Th3P4-type Hf3N4, uniaxially strained by +3% along [110], zero transverse strain | DFT-HSE06 | theoretical E_g (direct) 1.962 eV; vs expt.: unstrained Hf3N4 (I-43d): band gap 1.8 eV (at an unstated temperature, by x-ray absorption and emission)
Zr2VIn (space group P4/mmm) | DFT-HSE06 | V/N 20.2 Å³/atom
Co1 Cu2 (space group P-62m, No. 189), in the CoAl2 lattice | DFT-PBEsol | density of states N(E) averaged over approximately E_F ± 0.2 eV 1.464 states/eV per atom | degree of spin polarisation around E_F -78.78 % | maximum site-projected spin moment 1.620 μB
ordered W1.5Mo1.5Al (space group P-4m2, No. 115) | EAM (force field) (remark: doubtful: it relaxed to a cell whose proportions differ from the given one's by over 8%; without LO-TO splitting) | highest Γ-point phonon frequency 309 cm^-1
Cu1 Sb1 Sn1 (space group Pmn2_1, No. 31) | DFT-PBEsol | density of states N(E) averaged over approximately E_F ± 0.2 eV 0.397 states/eV per atom | orientationally averaged unscreened plasma frequency 6.039 eV | (ρλ)_avg over directions 12.51 10⁻¹⁶ Ω m²
Ag1 K1 N2 S6 (space group R3m, No. 160) | r2SCAN+SOC (remark: doubtful: the cell and its end members may not have kept one structure) | excess enthalpy over a mechanical mixture of R3m KNS3 and R3m AgNS3 17.62 meV per atom
Pb1 Sn4 Te5 (space group R-3m, No. 166) | DFT-HSE06 | theoretical bandgap energy 0.41 eV
Ti4AlSiN2 (space group P-6m2) | PET-MAD-S 1.6 (machine-learned potential) | formation energy from the elements -1.32 eV atom⁻¹
Ag2 Al1 B1 Te4 (space group I-4, No. 82) | DFT-HSE06 | theoretical bandgap energy 2.14 eV
Be1 Te1 (space group Fm-3m, No. 225) | LDA (VWN) (remark: doubtful: it includes the strain energy of another functional's geometry) | energy relative to zinc blende 468.0 meV per atom
2H-ScCuO2 (space group P6_3/mmc, No. 194), at a pressure of 7.5 GPa | DFT-PBEsol (remark: without LO-TO splitting) | highest Γ-point phonon frequency 782 cm^-1
Bi2 La2 O4 S1 Se1 (space group Pm, No. 6) | r2SCAN+D4 | formation energy from the elements -2.25 eV atom⁻¹